DFT results

Ba4Cu3Zn (Pmm2) by DFT-PBEsol -> atomic volume 32.2 Å³/atom
Nb3W4Mo(110) surface (P4mm), slab thickness = 11.2 Å by DFT-PBEsol -> density of states within about 0.2 eV of the Fermi energy 0.728 states/eV per atom
Pt6Ni2Al(100) surface (C2/m), slab thickness = 8.1 Å by DFT-PBEsol -> surface energy γ 2.45 J/m²
PbSiGe2 (Amm2) by hybrid DFT (HSE06) -> density of states within about 0.4 eV of the Fermi energy 0.049 states/eV per atom
CaCu3S3 (R-3), Mg substituting for Ca, 1 in 4 by HISS -> density of states within about 0.4 eV of the Fermi energy 0.448 states/eV per atom
SrSbO2Cl (Cmcm) by DFT-PBEsol -> formation energy per atom -2.20 eV/atom
SnB2O3F2 (P31m), free-standing 2D crystal, number of layers: 2 by hybrid DFT (HSE06) -> calculated direct band gap 0.157 eV
AgZn7Ga4 (P-3m1), V_Zn⁰ defect (site 2 of 4), 48-atom supercell, referenced to the pure elements by hybrid DFT (HSE06) (remark: doubtful: it includes the strain energy of another functional's geometry) -> E_f 0.42 eV
MgTiO3 (P-1) by DFT (LDA) (remark: doubtful: it includes the strain energy of another functional's geometry) -> formation energy per atom -3.05 eV/atom; vs measured: MgTiO3 (geikielite, rhombohedral, R-3): formation enthalpy -3.2601 eV/atom (298 K)
Sc4Sb3Se (Cmmm), Sn_Sb defect (site 1 of 2), site fraction 1/12 by HSEsol -> density of states within about 0.4 eV of the Fermi energy 0.220 states/eV per atom
BaVS3(110) surface (C222_1), slab thickness = 22.9 Å by MACE-MPA-0 (machine-learned potential) -> surface energy γ 0.27 J/m²
TiMoCN (P3), V_C⁰ defect, 36-atom supercell, referenced to the pure elements by hybrid DFT (HSE06) (remark: doubtful: it includes the strain energy of another functional's geometry) -> E_f -0.27 eV
Hg3SeTe2(100) surface (I-4m2), slab thickness = 6.8 Å by PBEsol+D3 (remark: doubtful: it includes the strain energy of another functional's geometry) -> surface energy γ 0.33 J/m²
YZrP2(10-10) surface (R-3m), slab thickness = 5.5 Å by hybrid DFT (HSE06) -> workfunction 3.88 eV
NiAgIn2(010) surface (Imm2), slab thickness = 6.5 Å by HISS (remark: doubtful: the cell's symmetry or starting geometry may have kept it from a lower structure) -> density of states within about 0.2 eV of the Fermi energy 0.254 states/eV per atom
WOF3, Ta_W defect in a sheet, site fraction 1/4 by DFT-PBEsol -> workfunction 5.59 eV
Ba2WInO6 (Fm-3m), V_O⁰ defect, 30-atom simulation cell by DFT (r2SCAN) -> density of states within about 0.4 eV of the Fermi energy 0.468 states/eV per atom
rhombohedral double perovskite Ba2BiTaO6, Cr_Ta defect, site fraction 1/4 by DFT (r2SCAN) (remark: doubtful: the moment doesn't fit the electron count, so bands are partly filled on this k-mesh) -> M_tot per cell 1.461 μB, largest local spin magnetic moment μ_spin 1.566 μB
La2AgAuSi2 (C2/m) by DFT-PBEsol -> atomic volume 22.6 Å³/atom
Cu2InAlTe4 (I-42m) by r2SCAN+SOC -> atomic volume 28.8 Å³/atom
MnFe3Co2(010) surface (Cmmm), slab thickness = 6.0 Å by DFT (LDA) (remark: doubtful: it includes the strain energy of another functional's geometry) -> surface energy γ 3.27 J/m²
Cd4HgS4Se (Imm2), (100) surface, 8.3 Å film by DFT-PBEsol -> EA 4.50 eV
CaIn2Bi2 (P63/mmc), (10-10) surface, 8.0 Å film by hybrid DFT (HSE06) -> workfunction 3.93 eV
Li5ReO6 (C2/m), Cd substituting for Li (site 1 of 3), 1 in 20 by DFT (r2SCAN) -> M_tot per cell 1 μB, largest local spin magnetic moment μ_spin 0.250 μB
Cu2GeSe3 (Cmc2_1) by hybrid DFT (HSE06) -> formation energy per atom -0.35 eV/atom; vs measured: Cu2GeSe3 (Cc): formation enthalpy -0.3 eV per atom (at 298 K, by electromotive force measurements)
TaSe2H (R3m), sheet, 1 layer by HSE12s -> calculated bandgap energy 3.21 eV
AgCu2 (P3_112) by mBEEF -> density of states within about 0.2 eV of the Fermi energy 0.238 states/eV per atom
YMn3Ga4O12 (Im-3) by r2SCAN+rVV10 (remark: not the ground state) -> hole eff. mass (directional harmonic avg.) 3.655 m₀, largest local spin magnetic moment μ_spin 3.457 μB
SnZrBr6 (C2/m) by MACE-MPA-0+D3(BJ) (machine-learned potential) -> modulus of rigidity (Hill average) 10.75 GPa, Hill Young's modulus EH 26.53 GPa, ν (Hill average) 0.234
Li5CuO4 (C2/m), Ag substituting for Cu, 1 in 7 by DFT-PBEsol -> calculated widest DOS gap near the Fermi level EF 1.052 eV, calculated E_LUMO − E_HOMO 1.052 eV
Cu2SiSSe2 (Cmc21) by DFT-PBEsol -> hole eff. mass (directional harmonic avg.) 0.617 m₀
Hf5C4N, (100) slab, approx. thickness: 11 Å, orientation: {310} (parent cubic basis) by hybrid DFT (HSE06) -> density of states within about 0.2 eV of the Fermi energy 0.098 states/eV per atom